compound & space group & case & functional & V/N [A^3/atom] & experiment \\
\hline
trigonal AlIn$_5$Sb$_6$ & P3m1 & - & PET-OMat-S (machine-learned potential) & 35.4 & - \\
hexagonal B$_3$N$_8$V$_3$ & P$\bar{6}$ & -4.5% uniaxial strain along [1-100] & DFT-r2SCAN & 9.5 & - \\
orthorhombic Mo$_2$NbSe$_8$W & Pmm2 & - & GFN1-xTB (tight binding) & 18.9 & - \\
InCu3O2 & P2 & - & DFT-PBE & 16.2 & - \\
monoclinic C$_2$HfTa & P2/m & - & vdW-DF & 12.1 & - \\
tetragonal BiK$_2$O$_6$Ta & P4/mmm & at 4 GPa & WC & 13.6 & - \\
tetragonal Co$_2$FeGe$_8$Ni & P4/mmm & at 4 GPa & MACE-MPA-0 (machine-learned potential) & 14.9 & - \\
rhombohedral AlO$_4$ScZn & R3m & +1% biaxial strain in the (0001) plane & DFT-PBEsol & 10.9 & - \\
orthorhombic GeO$_2$ & Pccn & - & PET-OMAD-S+D3(BJ) (machine-learned potential) & 15.8 & GeO2 (P42/mnm): volume 9.21 Å³/atom (diffraction) \\
TaNbAs2P2 & Cm & +3% uniaxial strain along [001] & SevenNet-0 (machine-learned potential) & 17.6 & - \\
monoclinic NbO$_5$V & Cm & -1.2% biaxial strain in the (010) plane & DFT-PBEsol & 12.8 & - \\
trigonal Hf$_4$N$_6$NbZr & P3m1 & -1.5% biaxial strain in the (0001) plane & DFT-r2SCAN & 11.3 & - \\